{"compound": "cristobalite-type BAsO4", "system": "neutral B on the As site (B_As), supercell of 30 atoms", "method": "DFT-LDA", "theoretical largest Eg near the Fermi energy [eV]": 3.716, "theoretical energy of the lowest unoccupied state relative to the highest occupied state [eV]": 0.751}
{"compound": "trigonal Sc5InN6", "space_group": "No. 164", "system": "neutral In on the Sc site (In_Sc) (site 3 of 3), supercell of 36 atoms", "method": "HSE06 hybrid DFT", "theoretical largest Eg near the Fermi energy [eV]": 1.755, "theoretical energy of the lowest unoccupied state relative to the highest occupied state [eV]": 1.755}
{"compound": "rhombohedral Al2PAs", "space_group": "No. 160", "system": "Ge dopant on an Al site (Ge_Al) (next to 1 As and 3 P), -1.2% biaxial strain in the (0001) plane (cubic {111}), 1 in 14 substituted", "method": "HSEsol", "theoretical largest Eg near the Fermi energy [eV]": 1.674, "theoretical energy of the lowest unoccupied state relative to the highest occupied state [eV]": 0.000}
{"compound": "w-BN", "space_group": "No. 186", "system": "neutral interstitial Li atom (Li_i), +1.5% biaxial strain in the (0001) plane, 36-atom supercell", "method": "SCAN", "theoretical largest Eg near the Fermi energy [eV]": 5.462, "theoretical energy of the lowest unoccupied state relative to the highest occupied state [eV]": 0.000, "experimental value": "undoped BN (hexagonal, P63/mmc): band gap 6.4 eV (approximate)"}
{"compound": "Mg2C2O3S3", "space_group": "C2", "method": "r2SCAN meta-GGA", "theoretical largest Eg near the Fermi energy [eV]": 2.868, "theoretical energy of the lowest unoccupied state relative to the highest occupied state [eV]": 2.868}
{"compound": "triclinic Ge3Si5", "space_group": "No. 1", "method": "DFT (PBE)", "theoretical largest Eg near the Fermi energy [eV]": 0.623, "theoretical energy of the lowest unoccupied state relative to the highest occupied state [eV]": 0.623}
{"compound": "rhombohedral WMoS4", "space_group": "No. 160", "method": "GFN1-xTB (tight binding)", "remark": "doubtful: it relaxed to a cell whose proportions differ from the given one's by over 8%", "theoretical largest Eg near the Fermi energy [eV]": 0.948, "theoretical energy of the lowest unoccupied state relative to the highest occupied state [eV]": 0.948, "experimental value": "Mo0.5W0.5S2 (R3m): optical gap 1.87 eV (nanostructure, 1 layer, 295 K, reflectance contrast)"}
{"compound": "trigonal GaAl2As3", "space_group": "No. 156", "method": "B3LYP", "theoretical largest Eg near the Fermi energy [eV]": 2.347, "theoretical energy of the lowest unoccupied state relative to the highest occupied state [eV]": 2.347}
{"compound": "trigonal InGa3N4", "space_group": "No. 156", "system": "Si dopant on a Ga site (Si_Ga) (site 1 of 3), 1/12 substitution", "method": "PBEsol+D3", "theoretical largest Eg near the Fermi energy [eV]": 0.742, "theoretical energy of the lowest unoccupied state relative to the highest occupied state [eV]": 0.000, "experimental value": "In0.25Ga0.75N (alloy, wurtzite, P63mc): band gap 2.71 eV (film, spectroscopic ellipsometry)"}
{"compound": "InAl2N3", "space_group": "P3m1", "system": "Cd substituting for Al (site 3 of 4), 1 in 12", "method": "DFT (PBEsol)", "theoretical largest Eg near the Fermi energy [eV]": 1.106, "theoretical energy of the lowest unoccupied state relative to the highest occupied state [eV]": 0.000}
{"compound": "rock salt BaTe", "method": "HSE06@PBE", "theoretical largest Eg near the Fermi energy [eV]": 2.256, "theoretical energy of the lowest unoccupied state relative to the highest occupied state [eV]": 2.256}
{"compound": "trigonal Rb5CuSe3", "space_group": "No. 157", "method": "HSE06 hybrid DFT", "theoretical largest Eg near the Fermi energy [eV]": 1.415, "theoretical energy of the lowest unoccupied state relative to the highest occupied state [eV]": 1.415}
{"compound": "B2AsSb", "space_group": "R3m", "method": "HSE06@PBE", "theoretical largest Eg near the Fermi energy [eV]": 1.283, "theoretical energy of the lowest unoccupied state relative to the highest occupied state [eV]": 1.283}
{"compound": "SiGe", "space_group": "R3m", "system": "neutral Ge-on-Si antisite (next to 1 Ge and 3 Si), under +0.5% of biaxial strain in the (0001) plane ({111} on the underlying cubic axes), 32-atom cell", "method": "HSE06@PBE", "theoretical largest Eg near the Fermi energy [eV]": 0.976, "theoretical energy of the lowest unoccupied state relative to the highest occupied state [eV]": 0.976, "experimental value": "Si0.5Ge0.5 (alloy, amorphous): optical gap 1.43 eV (film, hydrogenated a-Si,Ge:H, about 50 at.% Ge, magnetron sputtered, Tauc plot)"}
{"compound": "trigonal WMoTe4", "space_group": "No. 164", "system": "Bi dopant on a Te site (Bi_Te) (site 4 of 4), with 4.17% bismuth", "method": "vdW-DF-cx", "theoretical largest Eg near the Fermi energy [eV]": 0.550, "theoretical energy of the lowest unoccupied state relative to the highest occupied state [eV]": 0.000}
{"compound": "trigonal WMoSSe3", "space_group": "No. 156", "method": "DFT-LDA", "theoretical largest Eg near the Fermi energy [eV]": 0.652, "theoretical energy of the lowest unoccupied state relative to the highest occupied state [eV]": 0.652}